DFT results

rhombohedral Mg$_{6}$AsP$_{3}$ (R-3m) was studied in PBEsol, where its transverse sound velocity v$_{t}$ of the polycrystalline aggregate equals 3.983 km/s and its θ$_{D}$ from elastic constants equals 469.8 K.

a monoclinic AlGaAs$_{2}$(010) slab (Cm) (thickness t = 6.0 Å) was studied in r2SCAN, where its ionization potential equals 5.62 eV.

Within PET-OMAD-S (machine-learned potential), a rhombohedral TiTaRu$_{4}$Al$_{2}$(11-20) slab (R-3m) (thickness t = 4.3 Å) is found to have an E$_{surf}$ of 2.60 J m⁻².

Within PBE+D3(BJ), a two-dimensional structure of β-ZrNBr (thickness of 3 layers) is found to have an electron affinity (EA) of 4.61 eV.

Experimentally, ZnTe (zincblende, F-43m) has an electron affinity of 3.53 eV (300 K). a cubic ZnTe(110) slab (thickness t = 4.3 Å) was studied in rev-vdW-DF2, where its electron affinity (EA) equals 3.27 eV.

Within r²SCAN+rVV10, RuTe2 (Pa-3) is found to have a mean density of states in a window of roughly ±0.4 eV centred on E$_{F}$ of 0.418 states/eV per atom.

Within PBE, S replacing As (site 2 of 2) in orthorhombic In$_{4}$Ga$_{2}$PNAs$_{4}$ (C222) (with 25% sulfur) is found to have a lattice parameter a of 5.774 Å, a b-axis lattice constant of 17.50 Å, a c lattice constant of 5.836 Å, an average bond length at the dopant site (4 nearest neighbors) of 2.579 Å and a change in average atomic volume of 0.298 %.

A two-dimensional structure of monoclinic HfTaSe$_{4}$ (P2/m) (thickness of 2 layers) was studied in PBE+D3(BJ), where its energy of cleavage equals 0.55 J m⁻².

monoclinic Sn$_{2}$SeS (C2/m) was studied in PET-OMat-S (machine-learned potential), where its cell volume per atom equals 26.4 Å^3/atom.

Within PW91, a (001) surface slab of Y$_{2}$Al$_{3}$As$_{2}$ (approximately 14 Å thick, indexed in the ordered unit cell, with Bi on the outermost As sites) is found to have a theoretical electronic band gap of 0.00 eV.

Within PBEsol, the (100) surface of HfSnO4 (Cmmm) (13.6 Å film) is found to have an ionization potential of 7.53 eV.

tetragonal ThSbTe (P4/nmm) was studied in r2SCAN, where its lattice parameter a equals 4.449 Å, its c lattice constant equals 9.175 Å, its density ρ equals 8.802 g/cm^3, its mean nearest-neighbour (NN) spacing equals 3.242 Å and its shortest interatomic distance equals 3.146 Å.

As measured, NbN (Fm-3m) has a volume of 10.52 Å³/atom (diffraction). Within PET-OMAD-S (machine-learned potential), tetragonal NbN (I4$_{1}$md) is found to have a cell volume per atom of 10.7 Å^3/atom.

monoclinic Si$_{2}$TeS$_{3}$ (C2) was studied in PBEsol, where its theoretical electronic band gap equals 1.88 eV.

a hexagonal-diamond Ge(11-20) slab (H-terminated 6.0 Å slab) was studied in PBE, where its electron affinity (EA) equals 3.13 eV.

Experimentally, Al (Fm-3m) has a volume of 16.41 Å³/atom (diffraction). dhcp Al was studied in EAM (force field), where its cell volume per atom equals 16.9 Å^3/atom.

Ti4Pt4Sn3Pb (P-43m) was studied in MACE-MPA-0 (machine-learned potential), where its Hill-averaged shear modulus G$_{H}$ equals 44.78 GPa, its VRH-averaged elastic modulus E equals 120.2 GPa, its frequency of the highest optical mode at Γ in the computed cell equals 233.0 cm⁻¹, its enthalpy of mixing ΔH$_{mix}$ from the F-43m end members TiPtSn and TiPtPb equals -5.007 meV/atom, its polycrystalline Poisson's ratio ν (Hill average) equals 0.342 and its longitudinal wave velocity of the polycrystalline aggregate equals 4.233 km/s.

As measured, undoped Li3PO4 (Pnma) has an optical gap of 8.37 eV (single crystal, 78 K, optical absorption edge at K = 100 cm-1). N replacing O (site 2 of 3) in beta-Li$_{3}$PO$_{4}$ (site fraction 1/16) was studied in HSE06@PBE, where its theoretical largest energy gap near the Fermi level equals 4.062 eV, its theoretical energy gap between occupied and unoccupied states equals 2.581 eV, its net μ$_{spin}$ per cell equals 1 μ_B and its largest local spin magnetic moment μ$_{spin}$ equals 0.274 μ_B.

Within PBEsol, a neutral Fe antisite on the Al site (next to 8 Al and 2 Fe) in hexagonal BaFeNiAl$_{9}$ (P-6m2) (24-atom simulation cell, with respect to the elemental phases) is found to have an E$_{form}$ of 1.32 eV.

Within SevenNet-l3i5 (machine-learned potential), a neutral C vacancy in Nb2AlC MAX phase (P63/mmc) (32-atom cell, from the pure elements) is found to have an E$_{form}$ of 2.03 eV.

A two-dimensional structure of α-GaTe (thickness of 2 layers) was studied in PET-OMAD-S+D3(BJ) (machine-learned potential), where its energy of cleavage equals 0.52 J m⁻².

Bi replacing Sn in Cu3Ti-type Cu$_{3}$Sn (with 25% bismuth) was studied in LDA, where its mean density of states in a window of roughly ±0.4 eV centred on E$_{F}$ equals 0.255 states/eV per atom.

Within PBE, a neutral Ti vacancy in HfZr2TiN2 (Amm2) (24-atom cell) is found to have an average nearest-neighbor outward relaxation at the defect site of 0.080 Å and a largest host-atom relaxation distance of 0.165 Å.

Within r2SCAN, monoclinic Hf$_{6}$Al$_{2}$CN (C2/m) is found to have a N–neighbour distance averaged over the 6 closest atoms of 2.250 Å and a C–neighbour distance averaged over the 6 closest atoms of 2.263 Å.